Computed values

compound & space group & system & observed & functional & remark & result \\
\hline
2H-MoS2 & P63/mmc, no. 194 & Fe_Mo center, 1-in-8 doping, with +1% equibiaxial strain parallel to (0001) & - & DFT (PBE) & - & calculated E_gap (HOMO-LUMO) 0.036 eV \\
PtCuAl4 & Cmme & (110) surface, 4.4 Å film & - & r2SCAN+rVV10 & doubtful: it includes the strain energy of another functional's geometry & surface energy per unit area 1.35 J/m2 \\
ZrTiN2 & P4/mmm & Mn substituting for Ti, 1 in 8 & - & DFT (PBEsol) & - & cell length a 3.125 angstrom; c 4.402 angstrom; ⟨dNN⟩ (dopant site, 6-fold coordination) 2.261 angstrom; relative change in volume per atom 0.375 % \\
(111) Ta surface & Im-3m, no. 229 & 6.6 Å thin film & Ta (Im-3m): mean surface energy 2.5 J/m² (solid-vapor, at the melting point) & DFT (LDA) & doubtful: it includes the strain energy of another functional's geometry & surface energy per unit area 3.08 J/m2 \\
HgMgZn2S2Se2 & P1 & - & - & PET-OMat-S+D3(BJ) (machine-learned potential) & - & enthalpy of formation -0.74 eV atom⁻¹ \\
IrPt7 & Cmmm, no. 65 & Ag_Ir center, on 1 of 4 sublattice sites & - & DFT (PBEsol) & - & D(E) averaged from about 0.4 eV below to about 0.4 eV above EF 1.414 states/eV per atom \\
Cd2PI & P3m1, no. 156 & - & - & DFT (PBEsol) & - & single-crystal elastic constant C44 2.13 GPa \\
(11-20) delta-WN surface & - & 5.7 Å thin film & WN (phase not stated): work function 5 eV & DFT (PBE) & - & work function 4.43 eV \\
Al2InGaTeSe3 & - & Pb_Al center (next to 1 Ga and 3 Se) in a sheet, on 1 of 8 sublattice sites & - & DFT (LDA) & - & calculated largest energy gap near the Fermi level 1.031 eV; calculated E_gap (HOMO-LUMO) 0.000 eV \\
ordered SnSe1.75S0.25 & R3m, no. 160 & - & - & PET-OMat-S (machine-learned potential) & - & bulk modulus B 32 GPa \\
Mg3Pt2Al & Fd-3m & Au substituting for Pt, 1 in 8 & - & revTPSS & doubtful: it includes the strain energy of another functional's geometry & ΔE_sub 0.89 eV \\
Cu2HfP2 & P-3m1, no. 164 & - & - & WC & - & D(E) averaged from about 0.4 eV below to about 0.4 eV above EF 0.149 states/eV per atom \\
BaSrTiSnO6 & Pmmm, no. 47 & - & - & DFT (PBEsol) & - & conduction-band effective mass 0.40 m_e \\
CdSiP2 & - & (11-20) film, about 8 Å thick (on the ordered crystal's own axes), with As for the outermost P & - & DFT (PBEsol) & - & VBM depth below vacuum 5.04 eV \\
Hf2Zr2N3 & R3m & (11-20) surface, 8.0 Å film & - & PET-MAD-S 1.6 (machine-learned potential) & - & surface energy per unit area 2.40 J/m2 \\
NaTlIn2C2 & P-6m2, no. 187 & - & - & DFT (PBEsol) & - & cell length a 3.715 angstrom; c 9.916 angstrom \\
dhcp Ag & - & - & - & PBE+D4 & - & D(E) averaged from about 0.2 eV below to about 0.2 eV above EF 0.269 states/eV per atom; mean carrier speed at the Fermi energy 13.78 10⁵ m/s \\
FeB4 & Pnnm & (010) surface, 7.9 Å film & - & DFT (PBEsol) & - & D(E) averaged from about 0.2 eV below to about 0.2 eV above EF 0.330 states/eV per atom; degree of spin polarisation around EF -16.90 %; maximum site-projected spin moment 0.470 μB \\
L10 CoPt & P4/mmm & - & volume 13.34 Å³/atom (diffraction) & EAM (force field) & - & cell volume per atom 12.9 A^3/atom \\
3R-TaS2 & - & two-dimensional (2D) nanosheet, 4 layers thick & - & r2SCAN+D3(BJ) & - & mean nearest-neighbour distance 2.467 angstrom; z_max − z_min of the atomic positions 21.50 angstrom; mean layer spacing 6.130 angstrom \\
ordered In0.5Al0.5N & P3m1, no. 156 & Si_N center (next to 3 Al and 1 In), +1.6% biaxial strain in the (0001) plane (indexed on the ordered cell), 25% Si doping & - & DFT (PBEsol) & - & calculated E_gap (HOMO-LUMO) 0.000 eV \\
(001) alpha-cristobalite GeO2 surface & - & 9.1 Å thin film & - & DFT (PBE) & - & electron affinity (EA) 6.01 eV \\
GaAlN2 & P3m1 & neutral Ga-on-Al antisite, under -2% of biaxial strain in the (0001) plane, 36-atom cell, from the pure elements & - & PBE+D3 & doubtful: it includes the strain energy of another functional's geometry & ΔEf 2.00 eV \\
SrCaTi2O6 & I-42m, no. 121 & - & - & MACE-MPA-0+D3(BJ) (machine-learned potential) & - & cell volume per atom 11.6 A^3/atom \\
GdBi2O4Cl & P4/mmm, no. 123 & - & a = 3.876, c = 8.922 Å (diffraction) & DFT (PBEsol) & - & cell length a 3.869 angstrom; c 8.867 angstrom; density 8.442 g/cm³; mean nearest-neighbour distance 2.389 angstrom; average bond length from Cl to its 20 closest atoms 3.549 angstrom \\
Ca2Ge & Fm-3m & neutral Ge vacancy, 48-atom cell & - & hybrid DFT (HSE06) & doubtful & calculated largest energy gap near the Fermi level 0.480 eV \\
In3GaTeSe3 & P3m1, no. 156 & Hg_In center (next to 1 In and 3 Te), on 1 of 12 sublattice sites & - & PBE+D3(BJ) & doubtful & total spin magnetic moment of the cell 0.334 μB; maximum site-projected spin moment 0.058 μB \\
HfSSe & Cm, no. 8 & - & - & r2SCAN+D3(BJ) & doubtful & hole effective mass (harmonic mean over directions) 0.317 m_e \\
AlIn3SbAs3 & R3m & neutral As-on-In antisite, 32-atom cell, from the pure elements & - & DFT (PBEsol) & - & ΔEf 1.34 eV \\
ordered Sn0.2Si0.8C & P3m1, no. 156 & Bi_Sn center, on 1 of 4 sublattice sites & - & DFT (r2SCAN) & - & ΔE_sub 3.12 eV \\
NiB & Cmcm & (001) surface, 6.0 Å film & - & DFT (PBEsol) & - & D(E) averaged from about 0.2 eV below to about 0.2 eV above EF 0.340 states/eV per atom \\
(010) ThTi2O6 surface & C2/m, no. 12 & 3.8 Å thin film & - & DFT (r2SCAN) & - & surface energy per unit area 0.88 J/m2 \\